{"formula": "Mg₃P₂ (magnesium phosphide)", "sg": "P-3m1", "xc": "HSE06 hybrid DFT", "calculated bandgap energy [eV]": 1.9, "experiment": "Mg3P2 (Ia-3): band gap = 1.6 eV (approximate value)"}
{"formula": "C2H4B2O2", "sg": "C2/c", "xc": "r2SCAN+rVV10", "calculated bandgap energy [eV]": 4.0}
{"formula": "K₄Bi₂O₅", "sg": "P-1", "xc": "DD-r2SCANH with spin-orbit coupling", "calculated bandgap energy [eV]": 4.9}
{"formula": "Li5Ni5Sn2O12", "sg": "C2", "xc": "HSE06 hybrid DFT", "calculated bandgap energy [eV]": 2.3}
{"formula": "ordered In₀.₇₅Ga₁.₂₅O₃", "sg": "Cm", "xc": "HSE06 hybrid DFT", "calculated bandgap energy [eV]": 3.5}
{"formula": "ZnAlAsSe", "sg": "R3m", "case": "start: r²SCAN", "xc": "GW (G0W0@r2SCAN)", "calculated bandgap energy [eV]": 2.8}
{"formula": "CaIn₂O₄ (calcium indate)", "sg": "Fd-3m", "xc": "r2SCAN meta-GGA", "calculated bandgap energy [eV]": 2.6, "experiment": "CaIn2O4 (Pnma): band gap = 3.2 eV (powder, approximate, RuO2-loaded photocatalyst)"}
{"formula": "MgCd₂Se₃", "sg": "Imm2", "xc": "DD-r2SCANH with spin-orbit coupling", "calculated bandgap energy [eV]": 2.6}
{"formula": "NiPd₃Si₄", "sg": "P2₁/m", "xc": "r2SCAN meta-GGA", "calculated bandgap energy [eV]": 0.0}
{"formula": "Mg₂Ge₃O₈", "sg": "P4₃32", "xc": "DD-RSH-CAM with spin-orbit coupling", "calculated bandgap energy [eV]": 7.3}
{"formula": "tetragonal zinc diphosphide", "xc": "r2SCAN meta-GGA", "calculated bandgap energy [eV]": 1.6, "experiment": "band gap = 2.22 eV (roughly, an indirect gap, at 4.2 K, by optical absorption, on a single crystal)"}
{"formula": "La3Ni3Sn", "sg": "Cmcm", "xc": "r2SCAN meta-GGA", "calculated bandgap energy [eV]": 0.0}